Computed values

We ran rev-vdW-DF2 on Al8Pt2Rh3Ir3 (Fmm2) (Fmm2 ordering, 71% unlike pairs) (remark: doubtful: it includes the strain energy of another functional's geometry) and found that its energy relative to the Fmm2 order with 57% unlike pairs is -5.317 meV/atom. When In4Te2SeS (R3m) (+1.5% biaxial strain in the (0001) plane) is calculated with PET-OMat-S+D3(BJ) (machine-learned potential), the energy relative to the unstrained cell is 2.644 meV/atom and the mean in-plane stress, positive in tension is 0.898 GPa. We ran rev-vdW-DF2 on Al2B5N4As3 (R3m) and found that its formation energy is -0.3 eV/atom. We ran HSE on ScPb2TaO6 (I4/m) and found that its theoretical smallest direct gap is 3.467 eV. When Cu3PtNi (Imm2) is calculated with GGA-PBEsol, the formation energy is 0.0 eV/atom. We ran GGA-PBEsol on ScSbSe3 (Cc) and found that its mean electron effective mass is 0.36 m_e. We ran vdW-DF-cx on Ni2PtMnW2 (P4mm) (remark: not the ground state) and found that its density of states within about 0.2 eV of the Fermi level is 0.944 states/eV per atom, its spin polarisation near the Fermi level is 5.28 % and its largest spin moment on one atom is 2.621 μB. We ran GGA-PBEsol on Pb4Ga4GeS12 (P-421c) (+1.2% biaxial strain in the (001) plane) (remark: without LO-TO splitting) and found that its highest zone-center phonon frequency is 393 cm-1. We ran r²SCAN on VTaSe4 (P2/c) (remark: doubtful: the cells may be in different spin or electronic states, so their differences needn't come from the stated change) and found that its density of states within about 0.4 eV of the Fermi level is 0.430 states/eV per atom. We ran GGA-PBEsol on AlCo8 (I4/mmm) and found that its density is 8.678 g/cm³, its mean distance to the nearest neighbour is 2.393 Å, its lattice constant a is 7.406 Å, its lattice constant c is 3.478 Å and its mean distance from the Co site to its 14 nearest neighbours is 2.602 Å. In experiments on GaP (F-43m), the volume is 20.24 Å³/atom (diffraction). When wurtzite gallium monophosphide (P63mc) is calculated with GFN1-xTB (tight binding), the volume is 23 Å³/atom. When LaCaN (P4/nmm) is calculated with SG4, the formation energy is -0.7 eV/atom. When Zn2HgO3 (C2/m) is calculated with r²SCAN, the density of states within about 0.4 eV of the Fermi level is 0.145 states/eV per atom. We ran HSEsol on V2TiSrO8 (P-3m1) and found that its theoretical band gap is 3.7 eV. We ran MACE-MPA-0+D3(BJ) (machine-learned potential) on Ga6InP7 (R3) and found that its volume is 21 Å³/atom. We ran HSE on Zn2CdMgTe4 (Amm2) and found that its theoretical smallest direct gap is 2.042 eV and its hole mass (harmonic mean over directions) is 0.271 m_e. We ran GGA-PBEsol on CeCuHf2N4 (Cmcm) (+1.6% biaxial strain in the (001) plane) and found that its net magnetic moment is 0.1 μB/atom. When MgSbSe2I (C2/m) is calculated with DD-r2SCANH, the theoretical smallest direct gap is 2.080 eV. We ran r²SCAN on Ti4MnAu3 (P4/mmm) (on the lattice of Ti4MnCu3) and found that its density of states within about 0.2 eV of the Fermi level is 0.799 states/eV per atom, its spin polarisation near the Fermi level is 16.59 % and its largest spin moment on one atom is 0.901 μB. We ran GGA-PBEsol on Co2B3 (P63/mmc) and found that its elastic constant C33 is 622.5 GPa, its elastic constant C44 is 213.7 GPa, its Poisson's ratio (Hill average) is 0.333, its longitudinal speed of sound in a polycrystal is 8.158 km/s, its transverse speed of sound in a polycrystal is 4.080 km/s and its elastic Debye temperature is 685.5 K. When NbAg2CuS3Te (Cc) is calculated with GGA-PBEsol, the formation energy is -0.5 eV/atom. We ran r²SCAN on PbSr4Te5 (I4/mmm) and found that its hole mass (harmonic mean over directions) is 0.243 m_e. We ran rev-vdW-DF2 on CaAuBi (P63/mmc) (remark: without LO-TO splitting) and found that its highest zone-center phonon frequency is 178 cm-1. We ran SevenNet-0 (machine-learned potential) on AlW8 (Immm) and found that its shear modulus (Hill average) is 27.39 GPa, its Young's modulus (Hill average) is 79.63 GPa, its Poisson's ratio (Hill average) is 0.454, its longitudinal speed of sound in a polycrystal is 4.340 km/s, its transverse speed of sound in a polycrystal is 1.263 km/s and its elastic Debye temperature is 169.8 K.